With HSE, we obtain for AlB2-type yttrium disilicide (+1.2% uniaxial strain along [1-100]) (remark: doubtful) an energy relative to the unstrained cell of -1.268 meV/atom.

With r²SCAN, we obtain for Au2KCs3P2 [Pm, monoclinic] (on the lattice of Cs3KAg2P2) (remark: without LO-TO splitting) a top optical phonon of 303 cm⁻¹.

Experimentally, Sr2FeWO6 (P21/c) has an ordered moment of 3.86 μB (for Fe, 10 K, neutron powder diffraction). With GGA-PBEsol, we obtain for strontium iron tungstate (Sr2FeWO6) [Fm-3m, cubic] a density of states within about 0.2 eV of the Fermi level of 0.190 states/eV per atom, a spin polarisation near the Fermi level of -99.99 % and a largest spin moment on one atom of 3.574 μB.

With PET-OMAD-S (machine-learned potential), we obtain for ordered In2S0.5Se0.5 [C2/m, monoclinic] (+1% biaxial strain in the (001) plane) (remark: without LO-TO splitting) a top optical phonon of 175 cm⁻¹.